{"compound": "monoclinic ordered KTe0.5S1.5", "space_group": "P21/c, #14", "method": "GAM", "calculated max. energy gap near EF [eV]": 2.552, "calculated E_LUMO − E_HOMO [eV]": 2.552}
{"compound": "trigonal SrInGeH", "space_group": "P3m1, #156", "method": "DFT (PBEsol)", "calculated max. energy gap near EF [eV]": 0.530, "calculated E_LUMO − E_HOMO [eV]": 0.530}
{"compound": "ScIn2Al2N5", "space_group": "Imm2", "method": "DD-RSH-CAM", "calculated max. energy gap near EF [eV]": 3.071, "calculated E_LUMO − E_HOMO [eV]": 3.071}
{"compound": "PbMn2Br6", "system": "sheet", "method": "DFT-LDA", "calculated max. energy gap near EF [eV]": 1.991, "calculated E_LUMO − E_HOMO [eV]": 1.991}
{"compound": "Li3TaO4", "space_group": "I-43m", "system": "neutral O vacancy (next to 3 Li and 3 Ta), 32-atom cell", "method": "GW (G0W0 from PBE)", "remark": "doubtful", "calculated max. energy gap near EF [eV]": 3.381, "experiment": "undoped Li3TaO4 (alloy, Fm-3m): band gap = 4.65 eV"}
{"compound": "orthorhombic FrAuSe", "space_group": "Cmcm, #63", "system": "substitutional mercury on the gold site (Hg_Au), x_Hg = 25%", "method": "optB86b-vdW", "calculated max. energy gap near EF [eV]": 0.502, "calculated E_LUMO − E_HOMO [eV]": 0.000}
{"compound": "monoclinic Cd3Zn3S2Se4", "space_group": "Cm, #8", "system": "substitutional aluminum on the zinc site (Al_Zn) (site 2 of 3), on 1 of 9 sublattice sites", "method": "HSE06 hybrid DFT", "calculated max. energy gap near EF [eV]": 1.956, "calculated E_LUMO − E_HOMO [eV]": 0.000}
{"compound": "3C-aluminum nitride", "system": "substitutional cobalt on the aluminum site (Co_Al), on 1 of 27 sublattice sites", "method": "HSE06 hybrid DFT", "remark": "doubtful: differences from other cells or methods may come from unequal k-meshes, smearings or other settings", "calculated max. energy gap near EF [eV]": 2.141, "calculated E_LUMO − E_HOMO [eV]": 2.141, "experiment": "undoped AlN (zincblende, F-43m): band gap = 5.34 eV"}
{"compound": "tetragonal Cs3FeBr5", "space_group": "I4/mcm, #140", "method": "r2SCAN meta-GGA", "calculated max. energy gap near EF [eV]": 1.623, "calculated E_LUMO − E_HOMO [eV]": 0.687}
{"compound": "monoclinic CdAl4Sb4S", "space_group": "Cm, #8", "method": "r2SCAN meta-GGA", "calculated max. energy gap near EF [eV]": 0.993, "calculated E_LUMO − E_HOMO [eV]": 0.993}
{"compound": "fergusonite yttrium tantalate", "space_group": "C2/c, #15", "system": "substitutional calcium on the tantalum site (Ca_Ta), on 1 of 4 sublattice sites", "method": "MS-B86bl", "calculated max. energy gap near EF [eV]": 3.023, "calculated E_LUMO − E_HOMO [eV]": 0.019, "experiment": "undoped YTaO4 (C2/c): optical gap = 5.0 eV (single crystal, absorption edge from Tauc plots of polarized transmittance)"}
{"compound": "tetragonal AgH4WNS4", "space_group": "I-4, #82", "system": "substitutional arsenic on the nitrogen site (As_N), on 1 of 4 sublattice sites", "method": "HSE06+D3(BJ)", "calculated max. energy gap near EF [eV]": 2.557, "calculated E_LUMO − E_HOMO [eV]": 2.557}
{"compound": "cubic MgZrRhIn", "space_group": "F-43m, #216", "system": "neutral magnesium antisite on the rhodium site (Mg_Rh), 32-site supercell", "method": "r2SCAN+rVV10", "calculated max. energy gap near EF [eV]": 0.330, "calculated E_LUMO − E_HOMO [eV]": 0.000}
{"compound": "CdZnS2", "space_group": "Pmm2", "system": "P substituting for S (next to 4 Cd), 1 in 12", "method": "M06-SX", "calculated max. energy gap near EF [eV]": 1.430, "calculated E_LUMO − E_HOMO [eV]": 0.000}
{"compound": "KAlS2", "space_group": "C2", "system": "neutral K interstitial, 32-atom cell", "method": "B1WC", "calculated max. energy gap near EF [eV]": 3.502, "maximum spin magnetic moment on a single atom [μ_B]": 0.010}
{"compound": "orthorhombic BaTiO3 (barium titanate)", "space_group": "C2221, #20", "system": "substitutional palladium on the titanium site (Pd_Ti) (site 1 of 2), on 1 of 6 sublattice sites", "method": "HSE06 hybrid DFT", "calculated max. energy gap near EF [eV]": 3.095, "calculated E_LUMO − E_HOMO [eV]": 3.095, "experiment": "undoped BaTiO3 (P4mm): band gap = 3.2 eV"}
{"compound": "orthorhombic Zr2Ni2GaSb", "space_group": "Fdd2, #43", "system": "substitutional vanadium on the zirconium site, on 1 of 8 sublattice sites", "method": "TASK", "calculated max. energy gap near EF [eV]": 0.784, "calculated E_LUMO − E_HOMO [eV]": 0.000}
{"compound": "Rb2TeO4", "space_group": "I4/mmm", "method": "HISS", "calculated max. energy gap near EF [eV]": 3.785, "calculated E_LUMO − E_HOMO [eV]": 3.785}
{"compound": "trigonal TiMn2O6", "space_group": "P-31m, #162", "method": "HSE06 hybrid DFT", "remark": "not the ground state", "calculated max. energy gap near EF [eV]": 2.578, "calculated E_LUMO − E_HOMO [eV]": 2.578, "maximum spin magnetic moment on a single atom [μ_B]": 2.892}
{"compound": "ZnWO4", "space_group": "P2/c", "system": "Pt substituting for Zn, 1 in 4", "method": "HSE06 hybrid DFT", "calculated max. energy gap near EF [eV]": 1.622, "calculated E_LUMO − E_HOMO [eV]": 0.383}
{"compound": "Ca3BPO3", "space_group": "P63/mmc", "system": "Ni substituting for B, 1 in 6", "method": "HSE06 hybrid DFT", "calculated max. energy gap near EF [eV]": 2.610, "calculated E_LUMO − E_HOMO [eV]": 0.000, "total spin moment per cell [μ_B]": 3, "maximum spin magnetic moment on a single atom [μ_B]": 1.581}
{"compound": "trigonal SnPt2SSe5", "space_group": "P3m1, #156", "method": "r2SCAN+D3(BJ)", "calculated max. energy gap near EF [eV]": 0.308, "calculated E_LUMO − E_HOMO [eV]": 0.308}
{"compound": "Ga4BAs5", "space_group": "I-4", "method": "rSCAN", "calculated max. energy gap near EF [eV]": 1.388, "calculated E_LUMO − E_HOMO [eV]": 1.388}
{"compound": "orthorhombic ordered InP0.5As0.5", "space_group": "Pmm2, #25", "method": "r2SCAN+D3(BJ)", "calculated max. energy gap near EF [eV]": 0.469, "calculated E_LUMO − E_HOMO [eV]": 0.469}
{"compound": "orthorhombic Zn7S3Te4", "space_group": "Imm2, #44", "system": "neutral sulfur monovacancy (V_S) (site 1 of 2), 28-site supercell", "method": "SCAN0", "calculated max. energy gap near EF [eV]": 2.312, "calculated E_LUMO − E_HOMO [eV]": 2.312}
{"compound": "β-tellurium monoiodide", "system": "substitutional antimony on the tellurium site (Sb_Te) (5-fold site), on 1 of 12 sublattice sites", "method": "HSE06+D3(BJ)", "calculated max. energy gap near EF [eV]": 0.797, "calculated E_LUMO − E_HOMO [eV]": 0.797, "total spin moment per cell [μ_B]": 1, "maximum spin magnetic moment on a single atom [μ_B]": 0.394, "experiment": "undoped TeI (β, C2/m): band gap = 0.78 eV (single crystal, thermal gap from conductivity, electrical conductivity vs temperature)"}
{"compound": "scheelite-type BaMoO4", "space_group": "I41/a", "method": "r2SCAN+rVV10", "calculated max. energy gap near EF [eV]": 4.497, "calculated E_LUMO − E_HOMO [eV]": 4.497, "experiment": "optical gap = 4.3 eV (scheelite, powder, solid-state synthesis at 900 C, crystallite size 154 nm, UV-Vis absorption)"}
{"compound": "wurtzite magnesium telluride", "system": "substitutional palladium on the magnesium site (Pd_Mg), on 1 of 36 sublattice sites", "method": "HSE06 hybrid DFT", "calculated max. energy gap near EF [eV]": 1.774, "total spin moment per cell [μ_B]": 2, "maximum spin magnetic moment on a single atom [μ_B]": 0.841, "experiment": "undoped MgTe (β, wurtzite, P63mc): band gap = 3.49 eV (direct)"}
{"compound": "monoclinic BaHf2O5", "space_group": "C2/m, #12", "system": "substitutional calcium on the barium site (Ca_Ba) (12-fold site), on 1 of 6 sublattice sites", "method": "HSE06 hybrid DFT", "calculated max. energy gap near EF [eV]": 5.160, "calculated E_LUMO − E_HOMO [eV]": 5.160}
{"compound": "monoclinic Lu2Si2O7 (lutetium pyrosilicate)", "space_group": "P21/m, #11", "system": "substitutional nitrogen on the oxygen site (N_O) (site 5 of 5), on 1 of 28 sublattice sites", "method": "HISS", "remark": "doubtful", "calculated max. energy gap near EF [eV]": 3.991, "experiment": "undoped Lu2Si2O7 (C2/m): optical gap = 7.15 eV (10 K, exciton peak in synchrotron VUV luminescence excitation)"}
{"compound": "rhombohedral K2TlGaF6", "space_group": "R-3, #148", "system": "substitutional oxygen on the fluorine site (O_F), on 1 of 18 sublattice sites", "method": "B1WC", "calculated max. energy gap near EF [eV]": 3.091, "calculated E_LUMO − E_HOMO [eV]": 1.915, "total spin moment per cell [μ_B]": 1, "maximum spin magnetic moment on a single atom [μ_B]": 0.498}
{"compound": "kyanite (Al2SiO5)", "system": "substitutional bismuth on the silicon site (Bi_Si) (site 1 of 2), on 1 of 4 sublattice sites", "method": "DFT-LDA", "calculated max. energy gap near EF [eV]": 3.281, "calculated E_LUMO − E_HOMO [eV]": 0.028, "experiment": "undoped Al2SiO5 (kyanite, P-1): band gap = 9.4 eV (300 K, normal-incidence specular reflectance)"}